DFT results

Crystal; Space group; System; measured; Functional; Remark; Result
ordered In₀.₇₅Ga₀.₂₅N; P3m1, trigonal; constrained to the In₃ScN₄ lattice; -; DFT (PBEsol); -; lowest optical phonon at the zone centre (negative if imaginary) 67.12 cm⁻¹
CdZn₂P₂; P4̄2m, tetragonal; -; -; PET-OMat-S (machine-learned potential); -; volume 20.6 Å³/atom
ordered In₀.₅Ga₀.₅Sb; Cm, monoclinic; (100)-plane biaxial strain: -2.4%; -; DFT (PBEsol); -; volume 30.4 Å³/atom
Na2TaNbO6; R3; +0.75% biaxial strain in the (0001) plane; -; PET-OMat-S (machine-learned potential); -; lowest optical phonon at the zone centre (negative if imaginary) 132.4 cm⁻¹
HfZr4NbN6; Cm; -3% biaxial strain in the (001) plane; -; DFT (PBEsol); -; "density of states within about 0.4 eV of the Fermi level 0.316 states/eV per atom; energy relative to the unstrained cell 42.74 meV/atom; mean in-plane stress, positive in tension -20.73 GPa"
3C-carborundum; -; -; volume 10.35 Å³/atom (diffraction); DFT (PBE); -; volume 10.5 Å³/atom
HfSSe; -; isolated sheet, in-plane strain: +1%, biaxial; -; PET-MAD-S 1.6 (machine-learned potential); without LO-TO splitting; highest zone-center phonon 298 cm-1
zinc-blende ZnSe; F4̄3m, cubic; (001)-plane biaxial strain: -0.5%; unstrained ZnSe (zincblende, F-43m): band gap 2.7 eV (298 K); PBEsol0; -; calculated smallest direct gap 2.524 eV
L11 NiCu; -; at 3 gigapascals; -; DFT (PBEsol); -; change in volume -1.431 %
TiPtSi₂; P2₁/m, monoclinic; (001)-plane biaxial strain: +1.5%; -; DFT (PBEsol); -; volume 15.5 Å³/atom
vanadium dibromide; P3̄m1, trigonal; -; -; DFT-LDA; not the ground state; "shear modulus (Hill average) 16.01 GPa; Young's modulus (Hill average) 40.79 GPa; elastic constant C11 82.18 GPa; elastic constant C12 24.24 GPa; elastic constant C13 14.85 GPa; elastic constant C33 31.38 GPa"
K₂BaV₄O₁₂; I4̄, tetragonal; -; -; PBE+U; -; largest spin moment on one atom 0.000 μB